According to PET-OMAD-S (machine-learned potential), Na2H2OS [Pm] (-0.8% uniaxial strain along [001]) has a volume per atom of 14 Å3/atom.
According to PET-OMAD-S (machine-learned potential), SnSi7 [Cm] has a volume per atom of 22 Å3/atom.
At the rev-vdW-DF2 level, monoclinic S₅Se₃Sn₂Ti₂ [Pm, monoclinic] (-1.6% uniaxial strain along [100]) shows a density of states within about 0.4 eV of the Fermi energy of 0.298 states/eV per atom, a total energy per atom referenced to zero strain of 1.780 meV per atom and a uniaxial stress (tension positive) of -1.539 GPa.
According to rev-vdW-DF2, hexagonal ReSe₄W [P6̄m2, hexagonal] has a heat of formation of -0.3 eV per atom.
According to GGA-PBEsol, a nanosheet of ordered W₀.₅Mo₀.₅S₂ (+1.5% uniaxial strain in its plane, at right angles to a shortest lattice vector, other dimensions held) has an ionization potential of 5.9 eV.
At the GGA-PBEsol level, hexagonal GaInO₆Sc₂ [P6̄m2, hexagonal] shows an a-axis lattice constant of 3.402 Å, a lattice parameter c of 11.87 Å, a calculated density of 5.173 g cm⁻³ and an avg. NN distance rNN of 2.028 Å.
According to r²SCAN+rVV10, orthorhombic Ba₃O₉Ti₂Zr [Pmm2, orthorhombic] (remark: doubtful) has a directionally averaged hole effective mass (harmonic mean) of 1.374 m_0.
At the GGA-PBEsol level, rhombohedral LuO₃Sc [R3̄c, rhombohedral] shows a calculated direct band gap of 2.875 eV.
According to GGA-PBEsol, rhombohedral DyScTe₂ [R3̄m, rhombohedral] has a magnetization M of 1.1 μ_B/atom.
According to MS2, SnSiO4 [C2] (+3% uniaxial strain along [001]) has an electron effective mass m* of 0.64 m_0.
At the GGA-PBE level, monoclinic Ag₂PbS₄Si [C2/m, monoclinic] shows a heat of formation of -0.2 eV per atom.
According to GGA-PBE, tetragonal sodium silicide [I4₁/acd, tetragonal] has a calculated density of 1.320 g cm⁻³, an avg. NN distance rNN of 2.615 Å, an a-axis lattice constant of 8.503 Å, a lattice parameter c of 14.22 Å and an average first-shell bond length around the Si site of 2.140 Å.
According to revTPSS, trigonal Cd₅S₆Zn [P3m1, trigonal] (+0.5% biaxial strain in the (0001) plane) has a calculated direct band gap of 1.414 eV.
According to GGA-PBE, monoclinic BrFePRb [Cc, monoclinic] (remark: doubtful) has a density of states within about 0.2 eV of the Fermi energy of 0.621 states/eV per atom.
According to GGA-PBE, Ga3AlO6 [Cm] has an a-axis lattice constant of 12.31 Å, a b-axis length of 3.040 Å, a lattice parameter c of 5.838 Å, a calculated density of 5.204 g cm⁻³, an avg. NN distance rNN of 1.878 Å and a lattice angle β of the conventional cell of 104.0 degrees.
According to GGA-PBE, orthorhombic Ba₃HfO₉Ti₂ [Amm2, orthorhombic] (+2% uniaxial strain along [001]) has a calculated band-gap energy of 2.4 eV.
According to GGA-PBE, rhombohedral FeMn₃Si₄ [R3, rhombohedral] has a density of states within about 0.2 eV of the Fermi energy of 0.997 states/eV per atom.
According to GGA-PBE, monoclinic ordered In₀.₅Al₀.₅N [Pm, monoclinic] has a calculated direct band gap of 1.806 eV. As measured, In0.5Al0.5N (alloy, wurtzite, P63mc) has an optical gap of 2.56 eV (film, sputtered on sapphire, degenerate n-type 10^20-10^21 cm-3, Burstein-Moss shifted).
At the GGA-PBE level, tetragonal Si₃TiV₄ [I4/mcm, tetragonal] (+3% biaxial strain in the (001) plane) shows a perpendicular strain ε⊥ along the (001) normal of -1.644 %.
At the r²SCAN level, trigonal Hg₄S₂SeTe [P3m1, trigonal] (remark: doubtful: it includes the strain energy of another functional's geometry) shows a heat of formation of -0.2 eV per atom.
At the WC level, Ti2SiGe [Pmma] (+2% biaxial strain in the (010) plane) shows a density of states within about 0.2 eV of the Fermi energy of 0.552 states/eV per atom.
At the DFT-LDA level, orthorhombic barium metaplumbate [Imma, orthorhombic] (-0.5% uniaxial strain along [100]) shows a volume per atom of 15 Å3/atom. Experimentally, unstrained BaPbO3 (Imma) has a volume of 15.44 Å³/atom (diffraction).
According to MACE-MPA-0+D3(BJ) (machine-learned potential), tetragonal InN₂Y [P4/nmm, tetragonal] (+1.5% biaxial strain in the (001) plane, other dimensions held) has a total energy per atom referenced to zero strain of 6.810 meV per atom and a mean in-plane stress σ∥ (positive = tensile) of 5.123 GPa.
At the MACE-MPA-0 (machine-learned potential) level, BiNbSe4 [P-4m2] (remark: doubtful) shows a volume per atom of 25 Å3/atom.
According to MACE-MPA-0 (machine-learned potential), SnHfSi2O8 [Imm2] (remark: without LO-TO splitting) has a maximum zone-center phonon frequency (no LO-TO splitting) of 872 1/cm.
At the MACE-MPA-0 (machine-learned potential) level, Ir2GeSi2 [I4/mmm] shows a lowest zone-center optical phonon frequency (negative if imaginary) of -121.0 1/cm.
At the r²SCAN level, orthorhombic Fe₂NiPt [Pmmm, orthorhombic] (on the lattice of Ru2PtNi) shows a density of states within about 0.2 eV of the Fermi energy of 0.644 states/eV per atom, a mean magnitude of the group velocity on the Fermi surface of 4.530 10⁵ m/s, a spin polarization around the Fermi energy of -56.29 % and a largest atomic spin magnetic moment of 3.135 μB.
According to RPBE, Na2GaAlO4 [C2/m] has a volume per atom of 11 Å3/atom.
According to PET-OMat-S (machine-learned potential), Sb2Ga3N5 [R3m] has a heat of formation of 0.0 eV per atom.
At the GGA-PBEsol level, rhombohedral indium phosphide [R3̄m, rhombohedral] shows a calculated band-gap energy of 0.6 eV. Measurements on InP (F-43m) find a band gap of 1.3 eV (300 K).
At the r²SCAN level, hexagonal CuPt [P6̄m2, hexagonal] shows a heat of formation of -0.2 eV per atom.
At the SCAN level, a nanosheet of Bi₂GeTe₄ (-1% uniaxial strain along a shortest lattice vector) (remark: doubtful) shows an electron affinity χ of 4.3 eV.